Calculated properties

We ran r2SCAN meta-GGA on AgAuSn (I4mm) and found that its cell volume per atom is 20 Å^3/atom. We ran DFT (PBEsol) on orthorhombic MoNiAl (Imma) and found that its cell volume per atom is 13 Å^3/atom. When trigonal Na<sub>2</sub>H<sub>6</sub>PtO<sub>6</sub> (P-3) is calculated with SCAN+rVV10, the cell volume per atom is 8 Å^3/atom. Experiment gives it a volume of 9.33 Å³/atom (diffraction). We ran DFT-LDA on MgO (Cmc21) and found that its cell volume per atom is 11 Å^3/atom. As measured, MgO (Fm-3m) has a volume of 9.34 Å³/atom (diffraction). When tetragonal In<sub>2</sub>SnSe (I-42d) is calculated with PET-OMAD-S (machine-learned potential), the cell volume per atom is 32 Å^3/atom. When rhombohedral Ti<sub>2</sub>SnN (R-3m) is calculated with r2SCAN meta-GGA, the cell volume per atom is 15 Å^3/atom. We ran DFT (PBEsol) on orthorhombic Hf<sub>3</sub>RuN<sub>4</sub> (Cmmm) and found that its cell volume per atom is 11 Å^3/atom. We ran DFT (PBEsol) on tetragonal Ba<sub>4</sub>Se<sub>3</sub>Te (I4/mmm) (uniaxially strained by +0.5% along [110]) and found that its cell volume per atom is 37 Å^3/atom. When wurtzite MgTe (P6<sub>3</sub>mc) is calculated with r2SCAN+D3(BJ)-ATM, the cell volume per atom is 33 Å^3/atom. In experiments on it, the volume is 32.42 Å³/atom (diffraction). When triclinic TlTeS (P1) (+2.25% (001) biaxial strain) is calculated with DFT (PBEsol), the cell volume per atom is 29 Å^3/atom. We ran DFT-LDA on triclinic Cs<sub>3</sub>RbAs<sub>4</sub>H<sub>4</sub> (P1) (under 3 GPa) and found that its cell volume per atom is 22 Å^3/atom. When orthorhombic Cu<sub>3</sub>Al<sub>5</sub> (Amm2) is calculated with r2SCAN+SOC, the cell volume per atom is 14 Å^3/atom. When Sc2N (P63mc) is calculated with DFT (PBEsol), the cell volume per atom is 16 Å^3/atom. We ran DFT (PBEsol) on orthorhombic CaAl<sub>2</sub>S<sub>4</sub> (Cccm) and found that its cell volume per atom is 21 Å^3/atom. When rhombohedral Cs<sub>2</sub>FCl (R-3m) is calculated with PBEsol+D3, the cell volume per atom is 33 Å^3/atom. When α-Co (P6<sub>3</sub>/mmc) (uniaxially strained by -1% along [1-100]) is calculated with mBEEF (remark: doubtful: this method may have relaxed the cell to another structure than the given one), the cell volume per atom is 11 Å^3/atom. Measurements on unstrained Co (P63/mmc) find a volume of 11.08 Å³/atom (diffraction). When rhombohedral Ga<sub>3</sub>AlN<sub>3</sub>Sb (R3m) is calculated with r2SCAN meta-GGA, the cell volume per atom is 15 Å^3/atom. We ran DFT (PBEsol) on monoclinic MgHfF<sub>6</sub> (C2/m) and found that its cell volume per atom is 16 Å^3/atom. When delafossite CuAlO<sub>2</sub> (R-3m) (uniaxially strained by -1% along [0001]) is calculated with r2SCAN meta-GGA, the cell volume per atom is 10 Å^3/atom. Measurements on unstrained CuAlO2 (R-3m) find a volume of 10.04 Å³/atom (diffraction). We ran r2SCAN meta-GGA on rhombohedral CdPbTe<sub>2</sub> (R3m) and found that its cell volume per atom is 41 Å^3/atom. When orthorhombic V<sub>2</sub>MoAl (Immm) is calculated with HSE06 hybrid DFT (remark: doubtful: it relaxed to a cell whose proportions differ from the given one's by over 8%), the cell volume per atom is 14 Å^3/atom. We ran DFT (PBEsol) on tetragonal Ti<sub>2</sub>Pt<sub>2</sub>SiGe (P-4m2) and found that its cell volume per atom is 17 Å^3/atom. When tetragonal V<sub>4</sub>MoAl (P4/mmm) is calculated with HISS, the cell volume per atom is 14 Å^3/atom. We ran MACE-MPA-0 (machine-learned potential) on YAuGa (P63/mmc) and found that its cell volume per atom is 21 Å^3/atom. When tetragonal CaCoSn (P4/nmm) is calculated with DFT (PBEsol), the cell volume per atom is 22 Å^3/atom. We ran HSE06 hybrid DFT on Cs2SeSO5 (P1) and found that its cell volume per atom is 25 Å^3/atom. When V2Cs2TeSSe4 (P1) is calculated with HSE06 hybrid DFT, the cell volume per atom is 33 Å^3/atom. When zinc-blende GaN (F-43m) (+1.2% biaxial strain in the (110) plane) is calculated with DFT-LDA, the cell volume per atom is 11 Å^3/atom. Experimentally, unstrained GaN (P63mc) has a volume of 11.52 Å³/atom (diffraction). We ran r2SCAN meta-GGA on ZnAgGaSe2S (P1) and found that its cell volume per atom is 23 Å^3/atom. We ran r2SCAN meta-GGA on zincblende InBi and found that its cell volume per atom is 39 Å^3/atom. Experiment gives InBi (P4/nmm) a volume of 29.88 Å³/atom (diffraction). When orthorhombic PtSn (Pnma) is calculated with r2SCAN meta-GGA, the cell volume per atom is 20 Å^3/atom. Experiment gives PtSn (P63/mmc) a volume of 19.78 Å³/atom (diffraction). We ran HSE06 hybrid DFT on tetragonal Ir<sub>5</sub>Ni (P4/mmm) (+2% (110) biaxial strain) and found that its cell volume per atom is 14 Å^3/atom.